DFT results

tetragonal KMnAs in P4/nmm, No. 129, in the unit cell of BaMnAs | PBEsol+DMFT | calculated band gap: 0.00 eV
triclinic Mg₂CoAs₂O₈ in P-1, No. 2 | MN12-SX | net magnetic moment μ: 0.23 Bohr magnetons per atom
orthorhombic BaCu₂SnS₄ in I222, No. 23, under 1 GPa | HSE06 hybrid DFT | average volume per atom: 23.6 Å^3/atom
tetragonal CS₂ in P4₂/mnm, No. 136, under 2 GPa | rVV10 (remark: without LO-TO splitting) | highest phonon wavenumber at q = 0 (without LO–TO splitting): 1485 cm-1; vs experimental value: CS2 (Cmce) at ambient pressure: highest zone-centre phonon = 1530 cm⁻¹ (ATR infrared)
CaSnTe2 in P4/mmm | DFT (PBEsol) | formation enthalpy: -0.96 eV per atom
hexagonal ZrPo in P6₃/mmc, No. 194 | DFT-LDA (remark: doubtful) | average band velocity magnitude at E_F: 3.255 10⁵ m/s
trigonal ZrSnPtS₆ in P3m1, No. 156, (0001) plane strained biaxially by +1% | HSE06+D3 | average volume per atom: 21.9 Å^3/atom
ZnSn2Se3 in Immm | SOGGA | average volume per atom: 23.3 Å^3/atom
cubic TiGa₁₂ in Im-3, No. 204 | DFT (PBEsol) (remark: without LO-TO splitting) | highest phonon wavenumber at q = 0 (without LO–TO splitting): 230 cm-1
rhombohedral CaZnPH in R-3m, No. 166 | HSE06 hybrid DFT | m_e*: 0.41 m₀
monoclinic Ge₃Si₄ in C2/m, No. 12, in the unit cell of Pt₃Si₄ | vdW-DF-cx | average DOS within approximately ±0.2 eV of the Fermi level: 0.401 states/eV per atom
C9H6FeO8 in P-1, at 0.5 GPa | r2SCAN0 | calculated band gap: 4.66 eV